{"formula": "La2Co3", "sg": "Cmce", "experimental value": "ordered moment 0.35 μB (powder, for Co, neutron diffraction)", "xc": "DFT (r2SCAN)", "largest atomic moment [μB]": 1.64, "magnetisation [T]": 0.00, "size of the spin polarisation at Fermi level [%]": 0.00, "lead of parallel spins over the best other order [meV per magnetic atom]": -33}